Measurements on the (0001) surface of Co (P63/mmc) find a work function of 5.1 eV (hcp, (0001) face, 300 K, photoemission). According to r²SCAN, a (0001)-oriented surface of hcp cobalt has a work function of 5.00 eV.
At the r²SCAN level, a (100)-oriented surface of half-Heusler MgCuSb shows a work function of 4.00 eV.
According to r²SCAN, the (015) surface of Mn4FeCo3 [Immm] has a work function of 3.82 eV.
At the r²SCAN level, a (011)-oriented surface of UTaC2 [No. 62] shows a work function of 2.74 eV.
According to r2SCAN+rVV10, a (110)-oriented surface of LaRu2B2 [No. 70] has a work function of 4.26 eV.
According to r²SCAN, the (310) surface of Ru5ZnAl7 [P-1] has a work function of 4.76 eV.
According to r²SCAN, the (001) surface of AcRhSi3 [C2/m] has a work function of 2.67 eV.
According to r²SCAN, the (100) surface of NiPSe [P213] (no spin) has a work function of 5.13 eV.
At the r2SCAN+rVV10 level, the (01-12) surface of Li3Sr2Bi [R-3m] shows a work function of 2.46 eV.
At the r²SCAN level, a (10-12)-oriented surface of Y3Co8Ge [No. 194] shows a work function of 3.41 eV.
According to r²SCAN, a (10-11)-oriented surface of LiCuAl [No. 164] has a work function of 3.30 eV.
At the PBEsol level, a (10-13)-oriented surface of Pt2ZrAl [No. 194] shows a work function of 4.26 eV.
At the r2SCAN+rVV10 level, a (0001)-oriented surface of SrCaN [No. 166] (alternative slab cut) shows a work function of 3.51 eV.
At the r²SCAN level, a (100)-oriented surface of ScTaAl2 [No. 139] shows a work function of 3.80 eV.
At the r2SCAN+rVV10 level, the (100) surface of CoTe3 [Im-3] shows a work function of 4.87 eV.
According to r²SCAN, a (010)-oriented surface of La2Ru [No. 62] has a work function of 2.70 eV.
According to r2SCAN+rVV10, a (11-20)-oriented surface of Rh2SbTe [No. 187] has a work function of 4.89 eV.
At the r2SCAN+rVV10 level, a (0001)-oriented surface of Sc3Te4 [No. 166] shows a work function of 4.92 eV.
At the r²SCAN level, a (110)-oriented surface of ScCuSn [No. 216] shows a work function of 4.11 eV.
At the r2SCAN+rVV10 level, the (0001) surface of Cs2La6Te9 [P63/mcm] shows a work function of 1.29 eV.
According to r²SCAN, a (100)-oriented surface of TiV2Mn2 [No. 139] has a work function of 3.69 eV.
According to r2SCAN+rVV10, a (001)-oriented surface of titanium diantimonide (TiSb2) [No. 12] has a work function of 5.01 eV.
At the r²SCAN level, a (0001)-oriented surface of Hf2Zr2Hg2C3 [No. 166] shows a work function of 4.10 eV.
At the r²SCAN level, a (130)-oriented surface of Ta15C13 [No. 71] shows a work function of 3.59 eV.